DFT results

r2SCAN meta-GGA gives Rb2UO4 (Cmmm) a static dielectric constant ε0 of 7.1.
DFT (PBEsol) gives InGaMgO4 (R3m) a static dielectric constant ε0 of 9.9.
DFT (PBEsol) predicts that CsRb2ReO4 (I-4) has a static dielectric constant ε0 of 9.0.
DFT (PBEsol) gives InAlS3 (R3c) (+2% equibiaxial strain in (0001)) a static dielectric constant ε0 of 19.5.
DFT (PBEsol) gives orthorhombic KCNS (+2% [100] uniaxial strain) a static dielectric constant ε0 of 6.3. Experiment gives unstrained KCNS (Pbcm) a static permittivity of 7.9 (295 K, dielectric measurement at 2 MHz).
DFT (PBEsol) gives α-NaCoO2 (+0.5% [1-100] uniaxial strain) (remark: doubtful) a static dielectric constant ε0 of 11.1.
DFT (PBEsol) predicts that cubic Na3SbSe4 (I-43m) (at 6 GPa) (remark: doubtful) has a static dielectric constant ε0 of 12.6.
r2SCAN meta-GGA gives LiBi4Nb3O14 (C2/c) a static dielectric constant ε0 of 69.3.
DFT (PBEsol) predicts that Li3SbO4 (C2/m) has a static dielectric constant ε0 of 13.2.
DFT (PBEsol) gives ZnInGaSe2Te2 (C2) (remark: doubtful) a static dielectric constant ε0 of 12.6.
DFT (PBEsol) predicts that MgCd3Zn2S6 (P3m1) has a static dielectric constant ε0 of 9.0.
DFT (PBEsol) gives Na2PtF6 (P-3m1) (remark: doubtful) a static dielectric constant ε0 of 25.1.
DFT (PBEsol) predicts that In4AlP3As2 (I-4m2) (remark: doubtful) has a static dielectric constant ε0 of 16.2.
DFT (PBEsol) predicts that Mg2CdZnO4 (Pm) (+1.6% [100] uniaxial strain) has a static dielectric constant ε0 of 8.0.
DFT (PBEsol) gives Ge2N2O (Imm2) (biaxially strained by +2% in the (100) plane, cell otherwise fixed) a static dielectric constant ε0 of 8.0.
DFT (PBEsol) predicts that K3Rb3H4Cl2 (C2) has a static dielectric constant ε0 of 9.2.
DFT (PBEsol) gives GaAl4N5 (I-4) (ε = +3% along [110], all other strain components zero) a static dielectric constant ε0 of 9.2.
DFT (PBEsol) gives B2Al2P3Sb (Cm) (remark: doubtful) a static dielectric constant ε0 of 11.9.
DFT (PBEsol) gives B4P3As (I-42m) (-1% [001] uniaxial strain) (remark: doubtful) a static dielectric constant ε0 of 9.7.
r2SCAN+D3(BJ)-ATM predicts that Cu2InGaO4 (P-6m2) has a static dielectric constant ε0 of 9.4.
DFT (PBEsol) gives β-BeO (-1% equibiaxial strain in (001)) a static dielectric constant ε0 of 6.8. When unstrained BeO (P63mc) is measured, the static permittivity is 6.5 (298 K).
DFT (PBEsol) gives LaSO (Cmce) ([100]–[001] shear strain: +2.4%) a static dielectric constant ε0 of 15.6.
DFT (PBEsol) gives Be3Zn3Se5Te (P3m1) (remark: doubtful) a static dielectric constant ε0 of 9.3.
AM05 predicts that KAg3HfTe4 (P-43m) has a static dielectric constant ε0 of 6.9.